formula	symmetry	functional	average volume per atom [Å³ per atom]	expt.
hexagonal Ga2La	P6/mmm, hexagonal	DFT-r2SCAN	23.9	volume 23.79 Å³/atom (diffraction)
hexagonal Nb3O6Sc	P6322, hexagonal	HSEsol	11.5	-
orthorhombic Cs3Nb9Sb7	Amm2, orthorhombic	r2SCAN+rVV10	27.4	-
SrCaHf2O6	Pmc21	DFT-r2SCAN	13.2	-
hexagonal AsCaLi	P-62m, hexagonal	r2SCAN+rVV10	20.6	-
AgCdSCl	P-4m2	HSE06+D3	23.6	-
monoclinic Au3Mo7PdV	C2/m, monoclinic	DFT-r2SCAN	15.8	-
tetragonal Nb3O10Ru2	P42/mnm, tetragonal	SCAN	11.2	-
hexagonal GaNiPt2Sb2	P63/mmc, hexagonal	DFT-r2SCAN	18.2	-
chalcopyrite BeP2Sn	-	DFT-HSE06	19.7	-
tetragonal BrLa3O2OsSbSi	P4/nmm, tetragonal	r2SCAN+rVV10	21.5	-
Ga14RuSiN16	Cm	DFT-r2SCAN	11.4	-
cubic N2NiO6	Pa-3, cubic	r2SCAN+U	11.3	volume 10.85 Å³/atom (diffraction)
tetragonal AlCsInRbSe4	P4/nbm, tetragonal	r2SCAN+rVV10	30.0	-
cubic Ca4H12Rh3	Im-3m, cubic	DFT-r2SCAN	10.1	-
YSc3Hf5Ge8Se24	Cm	r2SCAN+D4	24.8	-